r2SCAN+U run on Er7Mn8O24 (Pm) finished: modulus of rigidity (G) = 74 GPa, modulus of elasticity = 196 GPa
r2SCAN+rVV10 run on Bi2(SO4)3 (C2/c, No. 15) finished: modulus of rigidity (G) = 30 GPa, modulus of elasticity = 76 GPa
DFT (PBEsol) run on Nb11B2N5 (Pmn21, No. 31) finished: modulus of rigidity (G) = 141.6 GPa, modulus of elasticity = 362 GPa
r2SCAN meta-GGA run on CoMnO4 (I41md, No. 109) finished: modulus of rigidity (G) = 98 GPa, modulus of elasticity = 261 GPa
r2SCAN meta-GGA run on CsTi3Te3 (P63/m, No. 176) finished: modulus of rigidity (G) = 11 GPa, modulus of elasticity = 28 GPa
r2SCAN meta-GGA run on antifluorite Li2S (Fm-3m, No. 225) finished: modulus of rigidity (G) = 35 GPa, modulus of elasticity = 83 GPa
r2SCAN meta-GGA run on BeB2O4 (R-3, No. 148) finished: modulus of rigidity (G) = 172 GPa, modulus of elasticity = 425 GPa
r2SCAN meta-GGA run on FeIrSi (Pnma, No. 62) finished: modulus of rigidity (G) = 69 GPa, modulus of elasticity = 187 GPa
r2SCAN meta-GGA run on Ta3W (P4/mmm, No. 123) finished: modulus of rigidity (G) = 68 GPa, modulus of elasticity = 184 GPa
DFT (PBEsol) run on FeGa (Pm-3m, No. 221) finished: modulus of rigidity (G) = 92 GPa, modulus of elasticity = 239 GPa
r2SCAN meta-GGA run on Fe8S7Cl (P4mm, No. 99) finished: modulus of rigidity (G) = 16 GPa, modulus of elasticity = 37 GPa
r2SCAN+rVV10 run on rock salt LiI finished: modulus of rigidity (G) = 15 GPa, modulus of elasticity = 37 GPa [experiment: shear modulus = 10.89 GPa (rock salt, single crystal, 295 K, Hill average of single-crystal constants, ultrasonic pulse), Young's modulus = 27.45 GPa (NaCl structure, polycrystal, 298 K, Voigt-Reuss-Hill average of single-crystal constants, from single-crystal elastic constants)]
r2SCAN meta-GGA run on Fe2Ni4H (Cmmm) finished: modulus of rigidity (G) = 86 GPa, modulus of elasticity = 227 GPa
r2SCAN+rVV10 run on BaSe (Immm, No. 71) finished: modulus of rigidity (G) = 17 GPa, modulus of elasticity = 45 GPa
r2SCAN+rVV10 run on VO(PO4) (P4/n, No. 85) finished: modulus of rigidity (G) = 49 GPa, modulus of elasticity = 111 GPa
r2SCAN+U run on MgTi3V9O16 (R-3m) finished: modulus of rigidity (G) = 78 GPa, modulus of elasticity = 201 GPa
r2SCAN+U run on CuGeO3 (Cc) finished: modulus of rigidity (G) = 72 GPa, modulus of elasticity = 194 GPa
r2SCAN meta-GGA run on MgThN2 (P3m1) finished: modulus of rigidity (G) = 54 GPa, modulus of elasticity = 143 GPa
r2SCAN+U run on Ti3O5 (Cc, No. 9) finished: modulus of rigidity (G) = 76 GPa, modulus of elasticity = 202 GPa
r2SCAN meta-GGA run on MoBe4C3 (P63/mmc, No. 194) finished: modulus of rigidity (G) = 248 GPa, modulus of elasticity = 560 GPa
r2SCAN+rVV10 run on AgBiO3 (R-3) finished: modulus of rigidity (G) = 14 GPa, modulus of elasticity = 41 GPa
r2SCAN+rVV10 run on cinnabar-type HgSe (P3221) finished: modulus of rigidity (G) = 14 GPa, modulus of elasticity = 36 GPa [experiment: HgSe (F-43m): shear modulus = 14.8 GPa (isotropic average of measured elastic constants)]
r2SCAN meta-GGA run on Sc6O5 (C2/m) finished: modulus of rigidity (G) = 84 GPa, modulus of elasticity = 216 GPa
r2SCAN meta-GGA run on Zr2Ti2VMn5Ni2 (Cm, No. 8) finished: modulus of rigidity (G) = 75 GPa, modulus of elasticity = 179 GPa
r2SCAN meta-GGA run on Zn3Be2SiP2Se4 (Cm, No. 8) finished: modulus of rigidity (G) = 43 GPa, modulus of elasticity = 109 GPa
r2SCAN meta-GGA run on MnRu3Si4 (P21, No. 4) finished: modulus of rigidity (G) = 106 GPa, modulus of elasticity = 271 GPa
r2SCAN+rVV10 run on Cr4Se3S3 (Cmc21, No. 36) finished: modulus of rigidity (G) = 48 GPa, modulus of elasticity = 116 GPa
r2SCAN meta-GGA run on TiBe12 (I4/mmm) finished: modulus of rigidity (G) = 145 GPa, modulus of elasticity = 317 GPa [experiment: shear modulus = 127 GPa (ceramic, ultrasonic velocity), Young's modulus = 282 GPa (D2b)]
r2SCAN meta-GGA run on InPaO4 (P21212, No. 18) finished: modulus of rigidity (G) = 42 GPa, modulus of elasticity = 110 GPa
r2SCAN meta-GGA run on LuZrFe8B2 (P6/mmm, No. 191) finished: modulus of rigidity (G) = 87 GPa, modulus of elasticity = 220 GPa
r2SCAN meta-GGA run on Hf3CN (R3m, No. 160) finished: modulus of rigidity (G) = 108 GPa, modulus of elasticity = 274 GPa
r2SCAN+U run on Sr2TiTaO6 (P21/c, No. 14) finished: modulus of rigidity (G) = 70 GPa, modulus of elasticity = 185 GPa